DFT results

At the r2SCAN+rVV10 level, Li2SrGeTe4 (I-42m) shows a V/N of 30.1 Å³/atom.

According to r²SCAN, Ba2HoNbO6 (Fm-3m) has a V/N of 15.0 Å³/atom.

In experiments on V2Zn3Pb3TeO14 (P321), the volume is 14.47 Å³/atom (293 K, diffraction). According to r2SCAN+rVV10, cheremnykhite (V2Zn3Pb3TeO14) has a V/N of 14.3 Å³/atom.

According to r²SCAN, tetragonal Ba3Gd2O7 (barium gadolinium oxide) (I4/mmm, no. 139) has a V/N of 17.8 Å³/atom.

As measured, InNbO4 (P2/c) has a volume of 11.96 Å³/atom (diffraction). At the r2SCANh level, monoclinic indium orthoniobate (P2/c, no. 13) shows a V/N of 12.0 Å³/atom.

Experiment gives TiSe2 (P-3m1) a volume of 21.80 Å³/atom (diffraction). At the vdW-DF3-opt2 level, 1T-titanium(IV) selenide shows a V/N of 21.2 Å³/atom.

According to r²SCAN, Sn3Te4 (R-3m) has a V/N of 32.9 Å³/atom.

Experiment gives KTaS5 (P21/c) a volume of 23.05 Å³/atom (diffraction). According to r2SCANh, monoclinic KTaS5 (potassium tantalum sulfide) (P21/c, no. 14) has a V/N of 23.9 Å³/atom.

As measured, Lu2O3 (Ia-3) has a volume of 14.04 Å³/atom (diffraction). At the r²SCAN level, C-type lutetium sesquioxide shows a V/N of 13.9 Å³/atom.

According to r2SCAN0, orthorhombic Rb2HfO3 (rubidium hafnium oxide) (Cmcm, no. 63) has a V/N of 19.1 Å³/atom.

At the r2SCAN+rVV10 level, Ce2ZnAs4 (Cmm2) shows a V/N of 22.5 Å³/atom.

According to r²SCAN, orthorhombic SrNiN (strontium nickel nitride) (Pnma, no. 62) has a V/N of 17.4 Å³/atom.

When CaTa2O6 (Pnma) is measured, the volume is 12.41 Å³/atom (diffraction). At the HSE level, orthorhombic calcium metatantalate (Pbcn, no. 60) shows a V/N of 12.7 Å³/atom.

At the r²SCAN level, tetragonal PbSc4Se3 (lead scandium selenide) (I4/mmm, no. 139) shows a V/N of 22.0 Å³/atom.

At the r²SCAN level, tetragonal NaMn2Ge2 (sodium manganese germanide) (I4/mmm, no. 139) shows a V/N of 18.8 Å³/atom.

At the r²SCAN level, rhombohedral Hf2ZrC2 (hafnium zirconium carbide) (R-3m, no. 166) shows a V/N of 15.2 Å³/atom.

At the r²SCAN level, cubic K2LiGaF6 (potassium lithium gallium fluoride) (Fm-3m, no. 225) shows a V/N of 12.4 Å³/atom.

At the r²SCAN level, ZrRhSi (Pnma) shows a V/N of 16.0 Å³/atom.

At the LDA level, monoclinic Ba3CaPd intermetallic (Cm, no. 8) shows a V/N of 39.5 Å³/atom.

At the r²SCAN level, hexagonal BaY6Mg2O12 (barium yttrium magnesium oxide) (P-6, no. 174) shows a V/N of 13.9 Å³/atom.

At the r2SCANh level, trigonal Ba6Mo3O14 (barium molybdenum oxide) (P3, no. 143) shows a V/N of 18.2 Å³/atom.

According to r²SCAN, YIr2P (I41/amd) has a V/N of 17.2 Å³/atom.

At the r2SCAN+U level, rhombohedral Mg4VO5 (magnesium vanadium oxide) (R-3m, no. 166) shows a V/N of 9.4 Å³/atom.

According to r²SCAN, orthorhombic Ag4Au3 intermetallic (Immm, no. 71) has a V/N of 17.4 Å³/atom.

At the r²SCAN level, orthorhombic NbRh2 intermetallic (Cmmm, no. 65) shows a V/N of 14.9 Å³/atom.

According to HSE, monoclinic titanium(IV) carbonate (P21/c, no. 14) has a V/N of 12.4 Å³/atom.

At the r²SCAN level, La2Sc2Ga2O (I4/mmm) shows a V/N of 22.5 Å³/atom.

At the r²SCAN level, hexagonal Ce5Si3 (cerium silicide) (P63/mcm, no. 193) shows a V/N of 27.4 Å³/atom.

According to r²SCAN, hexagonal Sc3Ni2Al4 intermetallic (P-6, no. 174) has a V/N of 16.6 Å³/atom.

According to r²SCAN, orthorhombic BiSc3Te2 (bismuth scandium telluride) (Immm, no. 71) has a V/N of 26.1 Å³/atom.

According to r²SCAN, tetragonal CdBeSe2 (cadmium beryllium selenide) (I-42d, no. 122) has a V/N of 22.2 Å³/atom.

At the r²SCAN level, Mo6Fe6C (Fd-3m) shows a V/N of 12.9 Å³/atom.